ordered In₀.₆Al₀.₄P₀.₆As₀.₄ (space group R3m, #160) (-3.6% (0001) biaxial strain, out-of-plane dimension fixed) was studied in DFT (PBEsol), where its theoretical band gap E_g equals 0.58 eV. Within HSE06 hybrid DFT, Sn4ZnSeTe4 (space group R3m) (on the lattice of Pb4ZnSeTe4) (remark: doubtful: a control may not isolate what it is meant to, or may not be quite as described) is found to have a theoretical band gap E_g of 0.44 eV. HfNi₃Si₄ (space group Pm, #6) (-4.5% (010) biaxial strain, out-of-plane dimension fixed) was studied in r2SCAN-L, where its theoretical band gap E_g equals 0.00 eV. Within rVV10, C₆H₄ClNO (space group P2₁, #4) (P = 1.5 GPa) is found to have a theoretical band gap E_g of 0.76 eV. CsRbIrCl4Br2 (space group I-4m2) was studied in DFT (PBEsol), where its theoretical band gap E_g equals 0.00 eV. Cd₂MgS₃ (space group Cc, #9) was studied in DFT (PBEsol), where its theoretical band gap E_g equals 1.72 eV. C10H22 (space group P-1) (at 2 GPa) was studied in BEEF-vdW, where its theoretical band gap E_g equals 7.10 eV. CaTiO₃ (calcium titanate) (space group Amm2, #38) was studied in AM05, where its theoretical band gap E_g equals 2.18 eV. Experimentally, CaTiO3 (orthorhombic perovskite, Pnma) has a band gap of 3.5 eV. Within GW (G0W0 from PBE), KCoO₂ (space group R-3m, #166) is found to have a theoretical band gap E_g of 1.80 eV. K₂NaTa₃O₉ (space group P-3m1, #164) was studied in vdW-DF, where its theoretical band gap E_g equals 2.21 eV. Within AM05, Ti₇AlN₂ (space group Fm-3m, #225) is found to have a theoretical band gap E_g of 0.00 eV. HfCoNiSi₃ (space group R3m, #160) ((0001)-plane biaxial strain: +1%) was studied in HSE06 hybrid DFT, where its theoretical band gap E_g equals 0.00 eV. Within GW (G0W0 from PBE), C₁₈H₁₀Cl₂ (space group P-1, #2) (P = 6 GPa) is found to have a theoretical band gap E_g of 1.80 eV. Within PBEsol+D3, α-gallium oxide (+2.25% [0001]/[11-20] shear strain) is found to have a theoretical band gap E_g of 2.77 eV. When unstrained Ga2O3 (α, corundum, R-3c) is measured, the band gap is 5.1 eV. ordered Ga₀.₈Al₀.₂P (space group I-4m2, #119) was studied in TASK, where its theoretical band gap E_g equals 2.35 eV. L10 NbIr (uniaxial [001] strain of +2%) was studied in PBEsol+DMFT, where its theoretical band gap E_g equals 0.00 eV. In the lab, unstrained NbIr (phase not stated) shows a band gap of 0 eV (a metal, no gap).